Calculated properties

Crystal, Space group, System, Functional, Remark, Result, lab value
CuPSr, "P-6m2, No. 187", -, PET-OMat-S (machine-learned potential), -, formation energy per atom -0.8 eV per atom, -
N5Ti4, "I4/m, No. 87", "(100) slab, slab thickness = 13.2 Å", DFT-HSE06, -, calculated VBM–CBM gap 0.0 eV, -
Hf3VC4, Pm-3m, "Y substituting for Hf, 1 in 12", DFT-PBEsol, -, D(E) averaged from about 0.4 eV below to about 0.4 eV above E_F 0.334 states/eV per atom, -
C6CrTi3V2, "C2/m, No. 12", -, MS0, -, D(E) averaged from about 0.4 eV below to about 0.4 eV above E_F 0.397 states/eV per atom, -
BaCu2InS4, "I-42m, No. 121", "neutral Ba vacancy, 32 atoms/cell", r²SCAN+rVV10+SOC, "doubtful: the average over energy may be far from the value at the Fermi level itself, and can even change the other way", D(E) averaged from about 0.4 eV below to about 0.4 eV above E_F 0.419 states/eV per atom, -
Zr2FeAl3, R-3m, "neutral Zr-on-Fe antisite, 24-atom cell", DFT-r2SCAN, doubtful, D(E) averaged from about 0.4 eV below to about 0.4 eV above E_F 0.704 states/eV per atom; degree of spin polarisation around E_F 6.70 %; total magnetization of the cell 3.082 μ_B, -
CoO4SnZn, "Imma, No. 74", -, DFT-PBEsol, -, D(E) averaged from about 0.4 eV below to about 0.4 eV above E_F 0.463 states/eV per atom; degree of spin polarisation around E_F -83.16 %; maximum local spin moment 2.531 μ_B, -
AlAsInSb, "P-4m2, No. 115", "neutral Sb on the Al site, 32-atom supercell, referenced to the pure elements", DFT-HSE06, doubtful: it includes the strain energy of another functional's geometry, ΔE_f 2.2 eV, -
HgSSe2Zn2, "Cm, No. 8", "(010) slab, slab thickness = 6.0 Å", DFT-PBEsol, -, VBM depth below vacuum 5.6 eV, -
KPZn, "P-6m2, No. 187", "(11-20) slab, slab thickness = 10.1 Å", DFT-r2SCAN, -, specific surface energy 0.6 J/m2, -
Al2AsP, "R3m, No. 160", "neutral As vacancy (site 4 of 4), 48 atoms/cell", DFT-PBEsol, "doubtful: the moment doesn't fit the electron count, so bands are partly filled on this k-mesh", total magnetization of the cell 0.759 μ_B; maximum local spin moment 0.058 μ_B, -
Pt2Si2Zn, "C2/m, No. 12", "Ge at the Si position, dopant: Ge, 12.5%", HISS, -, D(E) averaged from about 0.4 eV below to about 0.4 eV above E_F 0.198 states/eV per atom, -
AgGe2In3Y3, "P31m, No. 157", "neutral interstitial Ag, 27 atoms/cell", r²SCAN+rVV10, -, D(E) averaged from about 0.4 eV below to about 0.4 eV above E_F 0.415 states/eV per atom, -
InMn4Nb, "F-43m, No. 216", "Ge at the In position, 1 of 4 replaced", DFT-r2SCAN, doubtful, ΔE_sub 1.7 eV, -
AlLa2Ru2, "Immm, No. 71", -, DFT-HSE06, -, calculated VBM–CBM gap 0.0 eV, -
F5KRb4, "I4/mmm, No. 139", "(100) slab, slab thickness = 5.9 Å", SevenNet-l3i5+D3(BJ) (machine-learned potential), -, specific surface energy 0.5 J/m2, -
ScNiAl4, P21/m, -, DFT-PBEsol, doubtful: it relaxed to a cell whose proportions differ from the given one's by over 8%, lowest optical-branch frequency at the BZ center (negative for an imaginary mode) 112.1 cm^-1, -
Fr4ZnP2, R-3m, "neutral Zn vacancy, 28-atom cell, from the pure elements", DFT-r2SCAN, -, ΔE_f 2.8 eV, -
ScNi2Ga, Fm-3m, "Hf substituting for Sc, 1 in 8", DFT-r2SCAN, -, length of lattice vector a 5.992 Å; average of the 8 shortest interatomic distances from the doping site 2.584 Å; change in average atomic volume 0.264 %, -
beta-NTa2, -, "Cd at the Ta position, 1 of 18 replaced", DFT-PBEsol, -, ΔE_sub 3.3 eV, -
Sr2PdAl, R3m, -, r²SCAN+rVV10, -, D(E) averaged from about 0.4 eV below to about 0.4 eV above E_F 0.840 states/eV per atom, -
CrN, "I4/m, No. 87", "(101) slab, slab thickness = 8.5 Å", SevenNet-l3i5 (machine-learned potential), -, specific surface energy 0.9 J/m2, -
AuCu3-type Pb3U, "Pm-3m, No. 221", -, BLYP, not the ground state, D(E) averaged from about 0.4 eV below to about 0.4 eV above E_F 1.864 states/eV per atom; degree of spin polarisation around E_F 58.04 %; maximum local spin moment 2.200 μ_B, "ordered moment 1.7 μB (for U, roughly)"
La2FeAlO6, I4/m, "(100) surface, 5.4 Å film", HISS, not the ground state, calculated VBM–CBM gap 4.4 eV, -
N2Ru, "Pnnm, No. 58", "Zn at the Ru position, 1 of 8 replaced", MS-PBEl, -, D(E) averaged from about 0.4 eV below to about 0.4 eV above E_F 0.326 states/eV per atom, -
CaLa2Ru, "C2/m, No. 12", "neutral H interstitial defect, 24 atoms/cell", SCAN+rVV10, -, D(E) averaged from about 0.4 eV below to about 0.4 eV above E_F 0.739 states/eV per atom, -
K2NaAlP2, Ibam, "Ba substituting for K, 1 in 8", r²SCAN+rVV10, "doubtful: the moment doesn't fit the electron count, so bands are partly filled on this k-mesh", total magnetization of the cell 0.778 μ_B; maximum local spin moment 0.117 μ_B, -
FeIr5In4, P4/mmm, "(110) surface, 8.5 Å film", PBEsol+DMFT, -, largest long-lived d-shell local moment in the paramagnetic state 2.699 μ_B; max. instantaneous d moment 2.892 μ_B, -
HfO2, "Pbcn, No. 60", "(010) slab, slab thickness = 11.4 Å", DFT-HSE06, -, calculated minimum direct band gap 5.785 eV, bulk HfO2 (phase not stated): smallest direct gap 5.9 eV
La5NS4, "R-3m, No. 166", "(010) slab, slab thickness = 7.9 Å", DFT-r2SCAN, -, specific surface energy 1.1 J/m2, -
CaInClBr2, Cmcm, "(100) surface, 8.5 Å film", DFT-PBEsol, -, VBM depth below vacuum 5.5 eV, -
IrSr2Zn, "R3m, No. 160", "(11-20) slab, slab thickness = 10.8 Å", DFT-PBEsol, -, D(E) averaged from about 0.2 eV below to about 0.2 eV above E_F 0.651 states/eV per atom, -